Simulation summary

| Crystal | Space group | Case | experiment | Functional | Remark | Result |
|---|---|---|---|---|---|---|
| W2MoSe6 | P-6m2 | +0.75% biaxial strain in the (0001) plane | - | sX-LDA | - | calculated band gap 1.26 eV |
| Rh₂Cu₇ | Fmmm | - | - | HSE06 | - | volume 12.4 Å³ per atom |
| Fe₂Rh₅Cu | I4/mmm | - | - | mBEEF | doubtful: it includes the strain energy of another functional's geometry | energy of formation -0.06 eV per atom |
| PdAgCuO4 | Imma | -0.5% biaxial strain in the (001) plane | - | PBEsol | - | volume 11.6 Å³ per atom |
| Ga₅N₃P₂ | R3m | (0001) biaxial strain, ε = +1.5% | - | r²SCAN | - | volume 15.0 Å³ per atom |
| TiTaCo₃Ir | R3m | - | - | HSE06 | - | calculated band gap 0.00 eV |
| europium polonide | Fm-3m | - | - | PBEsol | - | density of states within about 0.2 eV of the Fermi level 1.867 states/eV per atom; mean Fermi velocity 0.615 10⁵ m/s; spin polarisation near the Fermi level 96.59 %; largest spin moment on one atom 6.626 μB |
| Ti2Ni3 | Cmcm | +1% uniaxial strain along [100] | - | r²SCAN | - | lattice constant a 13.40 Å; lattice constant b 4.406 Å; lattice constant c 4.298 Å; density 7.115 g/cm³; mean distance to the nearest neighbour 2.450 Å; shortest distance from Ni to its first shell of neighbours 2.423 Å |
| CaAgAs | I41md | - | - | MS-PBEl | - | density of states within about 0.2 eV of the Fermi level 0.247 states/eV per atom; energy relative to the P63mc structure 81.94 meV/atom |
| Hf₂CoCu₃Al₂ | P3m1 | - | - | r²SCAN | - | energy of formation -0.37 eV per atom |
| BaAg₂GeSe₃S | Cm | (010) biaxial strain, ε = -1.5% | - | r²SCAN | - | volume 25.6 Å³ per atom |
| C₁₂H₁₁Cl₃CoN₆ | P-1 | pressure: 2 GPa | C12H11Cl3CoN6 (P-1) at ambient pressure: volume = 11.87 Å³/atom (100 K, diffraction) | r2SCAN+D3(BJ) | - | volume 10.4 Å³ per atom |